When ScMgPtGa (F-43m) is calculated with r2SCAN meta-GGA, the interband ε2 at 3 eV is 13 and the interband ε2 at 5 eV is 8.5.
When K2Po5 (C2/m) is calculated with r2SCAN+rVV10, the DOS at EF with SOC is 0.10 per eV per atom.
When CuMgF6 (R-3) is calculated with r2SCAN meta-GGA, the band gap pressure coefficient is 3.6 meV/GPa, the calculated volume deformation potential of the band gap aV is -0.13 eV, the calculated direct band gap deformation potential ∂Eg,dir/∂ln V is -0.08 eV, the relative change in magnetic moment per unit volumetric strain, (dM/M)/(dV/V) is 0.22 and the bulk modulus under hydrostatic loading is 37.8 GPa.
When C9H13N4NdO9 (P-1) is calculated with r2SCAN+rVV10, the minimum Nd–O interatomic distance is 2.37 Å.
We ran r2SCAN+rVV10 shifted to the HSE06 gap on C12H12NO2P (P2_1) and found that its refractive index (589 nm, 19° from c) is 1.69, its nb(589 nm) is 1.82 and its refractive index at 589 nm in a direction 34° from the a axis is 1.85.
When Ni5Pt6Al (C2/m) is calculated with r2SCAN meta-GGA, the ρλ product along the least favorable axis is 11.5 ×10⁻¹⁶ Ω m² and the current spin polarisation P is 52 %.
We ran r2SCAN meta-GGA on Al8IrRh2 (Cm) and found that its DOS at EF with SOC is 0.31 per eV per atom and its cohesive energy per atom with spin-orbit coupling (SOC) is 4.80 eV/atom.
When LiNb3O8 (P21/c) is calculated with r2SCAN shifted to the HSE06 gap, the long-wavelength limit of the optical refractive index n∞ is 2.23, the ε∞ is 4.97, the refractive index at a wavelength of 589 nm is 2.30, the long-wavelength Δn is 0.096, the Δn(589 nm) is 0.108 and the Abbe coefficient is 25.
We ran r2SCAN meta-GGA on orthorhombic perovskite TiBaO3 and found that its electric field gradient Vzz at Ba is 0.78 ×10²¹ V/m², its asymmetry parameter of the electric field gradient at Ba is 0.67, its magnitude of the Ba quadrupole coupling constant is 4.44 MHz, its highest pure quadrupole resonance frequency of barium is 2.38 MHz, its electric field gradient Vzz at Ti is 1.51 ×10²¹ V/m² and its asymmetry parameter of the electric field gradient at Ti is 0.66. Experiment gives TiBaO3 (P4mm) a quadrupole coupling of 2.8 MHz (for Ba, for ¹³⁷Ba, at room temperature).
When UCu2Ge2 (I4/mmm) is calculated with r2SCAN meta-GGA, the ΔHf is -0.3 eV/atom.
When RhMnLaSi2 (I-4m2) is calculated with r2SCAN meta-GGA, the mean atomic volume is 18 Å³/atom.
We ran r2SCAN meta-GGA on BaAgLiF6 (P312) and found that its mean Bader charge on lithium atoms is 0.92 e, its mean Bader charge on silver atoms is 1.58 e, its mean Bader charge on barium atoms is 1.77 e and its mean Bader charge on fluorine atoms is -0.71 e.
We ran r2SCAN meta-GGA on HgRb2B9Se9 (P-1) and found that its bulk elastic modulus is 13 GPa.
When ZnRuLa2C (P4/mmm) is calculated with r2SCAN meta-GGA, the mean Bader charge on lanthanum atoms is 1.45 e, the mean Bader charge on ruthenium atoms is -0.58 e, the mean Bader charge on zinc atoms is -0.90 e and the mean Bader charge on carbon atoms is -1.43 e.
We ran r2SCAN + SOC on InSeI (P3m1) and found that its VB spin splitting is 44 meV and its energy separation of the spin-split conduction bands is 8 meV.
When AcCe2Cs3Te6 (C2/m) is calculated with r2SCAN+rVV10, the number of electrons in occupied 5p states per Cs atom is 6.0, the cesium 5p band centre (filled states only, valence band top at zero) is -9.00 eV, the number of electrons in occupied 5d states per Ce atom is 1.7, the number of electrons in occupied 4f states per Ce atom is 1.2, the cerium 4f band centre (filled states only, valence band top at zero) is -0.14 eV and the number of electrons in occupied 6d states per Ac atom is 1.8.